Calculated properties

1. Pt$_{3}$Ge$_{2}$ (Cmcm, No. 63): DFT (r2SCAN) average volume per atom 16.2 Å³ per atom [experimental value: Pt3Ge2 (Pnma): volume = 15.83 Å³/atom (diffraction)]
2. Cs3LuF6 (Fm-3m): DFT (r2SCAN) average volume per atom 23.9 Å³ per atom
3. SnNbO$_{3}$F (Cc, No. 9): r2SCAN+rVV10 average volume per atom 14.2 Å³ per atom
4. LiSr$_{2}$NTe (P4/mmm, No. 123): hybrid DFT (HSE06) average volume per atom 23.6 Å³ per atom
5. Pt$_{4}$SiH$_{2}$ (P4/mmm, No. 123): DFT (PBEsol) average volume per atom 13.4 Å³ per atom
6. ZnNiF$_{6}$ (R$\bar{3}$, No. 148): DFT (r2SCAN) average volume per atom 11.1 Å³ per atom
7. kotulskite (PdTe) (P63/mmc): r2SCAN+rVV10 average volume per atom 21.4 Å³ per atom [experimental value: volume = 21.17 Å³/atom (diffraction)]
8. CaO2C2N2 (Immm, orthorhombic): rev-vdW-DF2 average volume per atom 13.3 Å³ per atom
9. Cr2SeCl2 (P63/mmc): r2SCAN+rVV10 average volume per atom 20.6 Å³ per atom
10. BaCdSbH (P4/nmm, No. 129): r2SCAN+rVV10 average volume per atom 25.0 Å³ per atom
11. Mg$_{3}$SbAs (R$\bar{3}$, No. 148): DFT (r2SCAN) average volume per atom 25.1 Å³ per atom
12. C15 CeOs$_{2}$: DFT (r2SCAN) average volume per atom 18.2 Å³ per atom
13. anti-Th3P4-type La$_{4}$Bi$_{3}$: DFT (r2SCAN) average volume per atom 34.9 Å³ per atom
14. KSmSe$_{2}$ (R$\bar{3}$m, No. 166): r2SCAN+rVV10 average volume per atom 29.8 Å³ per atom
15. SrI2 (Fm-3m): r2SCAN+rVV10 average volume per atom 42.2 Å³ per atom [experimental value: SrI2 (Pbca): volume = 41.18 Å³/atom (diffraction)]
16. La$_{2}$Ga$_{2}$Te (P6$_{3}$/mmc, No. 194): r2SCAN+rVV10 average volume per atom 28.0 Å³ per atom
17. Hg$_{3}$Ta$_{2}$O$_{2}$F$_{8}$ (P$\bar{1}$, No. 2): r2SCAN+rVV10 average volume per atom 16.2 Å³ per atom
18. CoRhAl$_{2}$ (Fm$\bar{3}$m, No. 225): DFT (r2SCAN) average volume per atom 12.4 Å³ per atom
19. Sc$_{2}$HfSe$_{3}$S (Amm2, No. 38): r2SCAN+rVV10 average volume per atom 21.6 Å³ per atom
20. LiMg$_{2}$Zr (P$\bar{6}$m2, No. 187): DFT (r2SCAN) average volume per atom 21.8 Å³ per atom
21. potassamide (P2$_{1}$/m, No. 11): r2SCAN+D3 average volume per atom 12.7 Å³ per atom [experimental value: volume = 13.86 Å³/atom (diffraction)]
22. Zr$_{3}$Nb$_{2}$Ge$_{3}$B (Cmc2$_{1}$, No. 36): DFT (r2SCAN) average volume per atom 17.4 Å³ per atom
23. Li$_{2}$PtNbO$_{2}$ (P$\bar{6}$m2, No. 187): DFT (r2SCAN) average volume per atom 11.1 Å³ per atom
24. LiMo2B6 (P6/mmm): DFT (r2SCAN) average volume per atom 8.4 Å³ per atom